Computed values

Sr2PbO4 in Pbam by HSE06 hybrid DFT => calculated least direct gap 2.95 eV, density 6.81 g/cm³, energy above competing phases -36 meV/atom; vs observed: band gap 1.75 eV (orthorhombic Pbam, powder, 300 K, UV-Vis diffuse reflectance)
Hg2Cd3SeS4 in Cm by HSE06 hybrid DFT => calculated least direct gap 1.14 eV, calculated band gap with spin-orbit coupling 1.11 eV
tetragonal Al2 Be1 N4 Si1 in I4̄2m, #121 by HSE06 hybrid DFT => calculated least direct gap 4.69 eV, density 3.26 g/cm³, energy above competing phases 53 meV/atom
monoclinic Hf1 Na2 S3 in C2/m, #12 by HSE06 hybrid DFT => calculated least direct gap 3.13 eV, calculated band gap with spin-orbit coupling 2.91 eV
monoclinic Cu2 In2 S5 Zn1 in Cm, #8 by HSE06 hybrid DFT => calculated least direct gap 1.20 eV, calculated band gap with spin-orbit coupling 1.20 eV
monoclinic As1 Ge2 P3 Zn2 in C2, #5 by r2SCAN meta-GGA => calculated least direct gap 1.51 eV
rhombohedral B2 Cr1 Ga1 O6 in R3̄, #148 by HSE06 hybrid DFT => calculated least direct gap 5.11 eV
orthorhombic Cs1 Hg1 Sb1 Se3 in Cmc2₁, #36 by HSE06 hybrid DFT => calculated least direct gap 1.85 eV, calculated band gap with spin-orbit coupling 1.47 eV; vs observed: Cs1 Hg1 Sb1 Se3 (Cmcm): band gap 1.6 eV (powder, diffuse reflectance); Cs1 Hg1 Sb1 Se3 (orthorhombic): band gap 1.65 eV
tetragonal As1 Na1 Zn1 in P4/nmm, #129 by HSE06 hybrid DFT => calculated least direct gap 1.28 eV
monoclinic Hg9 Mg7 O16 in C2/m, #12, nonmagnetic calculation by B3LYP => calculated least direct gap 3.02 eV, density 8.05 g/cm³
monoclinic Al1 Ga1 Se1 Te2 in Cc, #9 by HSE06 hybrid DFT => calculated least direct gap 2.48 eV, density 4.70 g/cm³
triclinic Al1 Au7 Ba4 F32 in P1, #1 by HSE06 hybrid DFT => calculated least direct gap 4.45 eV, calculated band gap with spin-orbit coupling 4.29 eV
K2Al2Sb2O7 in P-3m1 by HSE06 hybrid DFT => calculated least direct gap 4.77 eV, calculated band gap with spin-orbit coupling 4.51 eV
cubic Sr(NO₃)₂ (strontium nitrate) in Pa3̄, #205 by HSE06 hybrid DFT => calculated least direct gap 5.98 eV, calculated band gap with spin-orbit coupling 5.97 eV, density 2.91 g/cm³, energy above competing phases -381 meV/atom; vs observed: density 2.93 g/cm³
orthorhombic Ag1 Cd1 In1 Se3 in C222₁, #20 by r2SCAN+rVV10 => calculated least direct gap 0.51 eV
tetragonal Cs1 Na1 Te1 in P4/nmm, #129 by HSE06 hybrid DFT => calculated least direct gap 2.89 eV
orthorhombic Al2 Se1 Te2 in Imm2, #44 by HSE06 hybrid DFT => calculated least direct gap 2.70 eV
cubic Cd6 Si1 Te8 in F4̄3m, #216 by HSE06 hybrid DFT => calculated least direct gap 0.86 eV
monoclinic Cd2 Se3 Te1 Zn2 in C2, #5 by HSEsol => calculated least direct gap 1.68 eV, density 5.68 g/cm³, energy above competing phases 27 meV/atom
tetragonal Ag1 Cu1 Hg1 Se4 Sn1 in I4̄, #82 by HSE06 hybrid DFT => calculated least direct gap 0.27 eV, calculated band gap with spin-orbit coupling 0.18 eV
tetragonal Ce1 O8 Pb1 V2 in I4̄m2, #119 by r2SCAN+U => calculated least direct gap 0.88 eV
rhombohedral Li1 S2 Tb1 in R3̄m, #166 by HSE06 hybrid DFT (remark: 4f levels left out) => calculated least direct gap 3.80 eV
LiSiB in P63mc by HSE06 hybrid DFT => calculated least direct gap 2.02 eV, density 2.48 g/cm³, energy above competing phases 112 meV/atom
orthorhombic O4 Ti1 V2 in Cmmm, #65 by HSE06 hybrid DFT => calculated least direct gap 1.66 eV, density 4.61 g/cm³, energy above competing phases 49 meV/atom
monoclinic PbC₂O₄ (lead oxalate) in C2/c, #15 by HSE06 hybrid DFT => calculated least direct gap 4.32 eV
Y2Ge3O9 in P63/mcm by HSE06 hybrid DFT => calculated least direct gap 5.50 eV, density 4.41 g/cm³, energy above competing phases 76 meV/atom
CdSO4 in Cmcm by HSE06 hybrid DFT => calculated least direct gap 5.42 eV
rhombohedral Ba1 C2 O6 Zn1 in R3, #146 by HSE06 hybrid DFT => calculated least direct gap 5.67 eV, calculated band gap with spin-orbit coupling 5.67 eV
wurtzite GaAs in P63mc by HSE06 hybrid DFT => calculated least direct gap 1.44 eV; vs observed: GaAs (cubic, F-43m): band gap 1.42 eV (direct)
monoclinic Cu3 Ga1 In2 Se6 in C2, #5 by HSE06 hybrid DFT => calculated least direct gap 1.00 eV, density 5.57 g/cm³, energy above competing phases 3 meV/atom
C2O2N2Br2 in P212121 by HSE06 hybrid DFT => calculated least direct gap 4.14 eV
orthorhombic Au1 Bi1 K2 in Cmcm, #63 by HSE06 hybrid DFT => calculated least direct gap 1.58 eV, calculated band gap with spin-orbit coupling 1.28 eV